Compound & Space group & System & Method & Remark & Result & experiment \\
\hline
PbSe & Cmcm & - & DFT-PBE & - & calculated smallest direct gap 0.769 eV & PbSe (rocksalt, Fm-3m): smallest direct gap 0.29 eV (300 K) \\
shandite-type Co3Sn2S2 & - & - & TASK & - & maximum local spin moment 1.261 μ_B & ordered moment 0.3 μB (rhombohedral shandite, for Co, earlier transport measurements as cited) \\
W3MoO12 & P4mm & at 16 GPa & DFT-PBE & doubtful & reciprocal of the direction-averaged inverse hole effective mass 1.595 m_0 & - \\
WMo7N8 & Cm & - & SevenNet-0 (machine-learned potential) & - & mean atomic volume 10.3 Å3/atom & - \\
Nb5P6 & P6_3/mcm & - & PET-OMat-S (machine-learned potential) & - & stiffness matrix element C44 77.01 GPa & - \\
α-SbO2 & - & - & MACE-MPA-0 (machine-learned potential) & - & energy relative to the C2/c phase -2.87 meV atom⁻¹ & - \\
IrPtCu & P3m1 & on the lattice of CoPtCu & DFT-PBE & - & DOS near EF (about ±0.2 eV) 1.235 states/eV per atom; average electron speed at the Fermi level 3.544 10⁵ m/s & - \\
PtNi3GeSi3 & Pm & under uniaxial strain of +3% in the [100] direction & DFT-PBEsol & - & DOS near EF (about ±0.2 eV) 0.292 states/eV per atom; uniaxial tensile stress (negative in compression) 5.187 GPa & - \\